{"compound": "C15 Laves phase TaV₂", "method": "LDA", "average volume per atom [Å³/atom]": 14.2, "measured": "volume = 15.29 Å³/atom (diffraction)"}
{"compound": "bütschliite C₂CaK₂O₆", "method": "PBE0", "elastic stiffness constant C33 [GPa]": 48.5, "elastic stiffness constant C44 [GPa]": 14.3, "elastic stiffness constant C66 [GPa]": 41.0}